BaTeO3 in P21/m, (001) surface, 13.5 Å film by PBEsol → computed direct band gap 2.519 eV [lab value: bulk BaTeO3 (P21/m): smallest direct gap = 3.8 eV (powder, diffuse reflectance)]
ZnSnSe2 in R3m, #160, nanosheet, 1 layer by PBE → computed direct band gap 1.357 eV
SnGeS2Se2 in Pm, #6, nanosheet, 1 layer by LDA → computed direct band gap 0.403 eV
hexagonal cadmium sulphide(11-20) slab, 4.2 Å film by HSE06@PBE → computed direct band gap 3.232 eV [lab value: bulk CdS (wurtzite, P63mc): band gap = 2.5 eV (bulk)]
BiSbTe3 in R3m, #160 by PBEsol+D3(BJ) (remark: doubtful: the gap is so narrow that the bands may be crossed or inverted) → computed direct band gap 0.078 eV
CdMgS2 in P3m1, (11-20) surface, 6.1 Å film by PBEsol → computed direct band gap 2.577 eV
AlP, (110) film, about 8 Å thick by HSE06 → computed direct band gap 2.568 eV
SnSSe in P21/m, sheet, 1 layer by LDA → computed direct band gap 0.976 eV